crystal, space group, system, experiment, theory, remark, result
PtAg₃, Pm-3m, -, -, DFT (PBEsol), -, V/N 16.1 Å³ per atom
Mg3Zn2Se5, C2/m, -, -, MACE-MPA-0 (machine-learned potential), -, ΔEf -0.91 eV/atom
CeRhIn₅, P4/mmm, -2.4% (001) biaxial strain, "unstrained CeRhIn5 (tetragonal HoCoGa5-type, P4/mmm): ordered moment 0.59 μB (single crystal, for Ce, neutron diffraction refinement)", DFT (PBEsol), -, average DOS within approximately ±0.2 eV of the Fermi level 0.995 states/eV per atom; degree of spin polarisation around EF 45.31 %; max. atomic spin moment ms 0.621 μB
Sc₂GaAl, Cmmm, "under biaxial strain of +2.4% in the (100) plane, other dimensions fixed", -, DFT (PBE), -, average nearest-neighbor distance 3.000 Å; smallest first-neighbour distance of gallium 3.000 Å; maximum first-shell Ga–neighbour separation r_max 3.220 Å
Y2ZrO5, C2/c, +1.5% biaxial strain in the (001) plane, -, MACE-MPA-0+D3(BJ) (machine-learned potential), -, "elastic strain energy 4.556 meV/atom; average in-plane normal stress (+ tensile, − compressive) 3.333 GPa"
TiPdSi2, Pmn21, +2% uniaxial strain along [100], -, PET-MAD-S 1.6 (machine-learned potential), -, elastic strain energy 2.084 meV/atom; longitudinal stress in uniaxial tension (+) or compression (−) 2.331 GPa
Ru2PtNi, P2/m, on the lattice of Fe2PtNi, -, DFT (PBEsol), -, average DOS within approximately ±0.2 eV of the Fermi level 1.383 states/eV per atom; average electron speed at the Fermi level 3.288 10⁵ m/s; max. atomic spin moment ms 0.000 μB
SnSiO4, P21, +0.5% biaxial strain in the (010) plane, -, DFT (PBEsol), doubtful, hole effective mass mh* harmonically averaged over directions 4.648 mₑ